First-principles data

When BiGaO3 in Cm (at 3 GPa) is calculated with r2SCAN+D3(BJ)-ATM, the static dielectric constant ε_0 is 55.
When Cs2K2Na3LiTe4 in Fmm2 is calculated with DFT-PBEsol, the static dielectric constant ε_0 is 10.
We ran DFT-r2SCAN on 10H-carborundum in P3m1 (+1% uniaxial strain along [0001], other dimensions held) and found that its static dielectric constant ε_0 is 10. In experiments on unstrained SiC (phase not stated), the static permittivity is 9.75.
We ran DFT-r2SCAN on Zn4SeS2Te in I-4 (+1% biaxial strain in the (100) plane) and found that its static dielectric constant ε_0 is 10.
We ran DFT-PBEsol on Ca2SeF2 in P-3m1 and found that its static dielectric constant ε_0 is 10.
When LaY2Tl3S3TeSe2 in Cm is calculated with DFT-r2SCAN, the static dielectric constant ε_0 is 22.
We ran DFT-PBEsol on Mg2Ge2P3N in C2 (remark: doubtful) and found that its static dielectric constant ε_0 is 13.
We ran DFT-PBEsol on La2Br4ICl in Amm2 and found that its static dielectric constant ε_0 is 9.
When BaSr3Cl4I4 in I4mm (on the lattice of BaSr3Cl4Br4) is calculated with DFT-PBEsol, the static dielectric constant ε_0 is 7.
We ran DFT-r2SCAN on BaGa2O4 in P21 (on the lattice of SrGa2O4) and found that its static dielectric constant ε_0 is 9.
We ran r2SCAN+D3(BJ)-ATM on lime (calcia) (+1.6% biaxial strain in the (111) plane, other dimensions held) and found that its static dielectric constant ε_0 is 15. Experimentally, unstrained CaO (Fm-3m) has a static permittivity of 11.8 (ceramic, at 1 MHz).
When BaSrAg2S2Se in Cm (at 3 GPa) is calculated with DFT-PBEsol (remark: doubtful), the static dielectric constant ε_0 is 13.
When Na2ZnGeSeS3 in Cm is calculated with DFT-PBEsol (remark: doubtful), the static dielectric constant ε_0 is 10.
We ran DFT-PBEsol on MgCdS2 in P-4m2 and found that its static dielectric constant ε_0 is 8.
We ran r2SCAN+D3(BJ)-ATM on lanthanum orthoniobate in P2/c (on the lattice of LuNbO4) and found that its static dielectric constant ε_0 is 17. As measured, unstrained LaNbO4 (C2/c) has a static permittivity of 20 (ceramic, microwave frequency).
When K3Ta2PO9 in P-3m1 is calculated with DFT-PBEsol, the static dielectric constant ε_0 is 49.
We ran DFT-PBEsol on Ca2LaNbO6 in R3 (+1% biaxial strain in the (0001) plane) and found that its static dielectric constant ε_0 is 23. When unstrained Ca2LaNbO6 (P21/c) is measured, the static permittivity is 23 (ceramic, at microwave frequency).
When Cu2ZnCdV2O8 in C2/m is calculated with r2SCAN+D3(BJ) (remark: doubtful), the static dielectric constant ε_0 is 15.
We ran DFT-r2SCAN on CZSiS in Pc (+1.2% biaxial strain in the (100) plane) and found that its static dielectric constant ε_0 is 9.
We ran DFT-PBEsol on scandium orthoaluminate in R-3 and found that its static dielectric constant ε_0 is 16.
When lanthanum dititanate in C2/m is calculated with r2SCAN+D3(BJ)-ATM, the static dielectric constant ε_0 is 12. Experimentally, La2Ti2O7 (P21) has a static permittivity of 47 (ceramic, at 7.8 GHz).
When K2SeS in P6_3mc is calculated with DFT-PBEsol (remark: doubtful), the static dielectric constant ε_0 is 7.
When chalcopyrite copper aluminum sulfide (+2% uniaxial strain along [001]) is calculated with DFT-r2SCAN, the static dielectric constant ε_0 is 8. Experiment gives unstrained CuAlS2 (I-42d) a static permittivity of 7.78 (average over crystal directions).
When Lu5InWO12 in P1 is calculated with DFT-r2SCAN, the static dielectric constant ε_0 is 25.